{"formula": "Hf3VSe8", "case": "sheet, +1.6% biaxial strain in its plane", "xc": "r²SCAN", "remark": "doubtful: the average over energy may be far from the value at the Fermi level itself, and can even change the other way", "mean density of states in a window of roughly ±0.2 eV centred on EF [states/eV per atom]": 0.508}
{"formula": "NbGeSb", "sg": "P4/nmm, No. 129", "case": "under uniaxial strain of +3% in the [110] direction, other dimensions fixed", "xc": "PBEsol", "mean density of states in a window of roughly ±0.2 eV centred on EF [states/eV per atom]": 0.299, "strain energy Es [meV atom⁻¹]": 13.62, "σ (uniaxial, tension positive) [GPa]": 7.433}
{"formula": "SrCaTiFeO6", "sg": "F-43m, No. 216", "xc": "PBE", "mean density of states in a window of roughly ±0.2 eV centred on EF [states/eV per atom]": 0.321, "electron spin polarization in an energy window around EF [%]": -99.42, "max. atomic spin moment ms [μ_B]": 1.642}
{"formula": "Co", "sg": "Fm-3m", "xc": "PBEsol", "mean density of states in a window of roughly ±0.2 eV centred on EF [states/eV per atom]": 1.099, "average Fermi velocity [10⁵ m/s]": 3.852, "electron spin polarization in an energy window around EF [%]": -71.90, "max. atomic spin moment ms [μ_B]": 1.654, "measured": "Co (cubic close-packed (fcc), nanocrystalline, Fm-3m): ordered moment 1.8 μB (film, 21.6 nm, for Co, 300 K, SQUID magnetometry)"}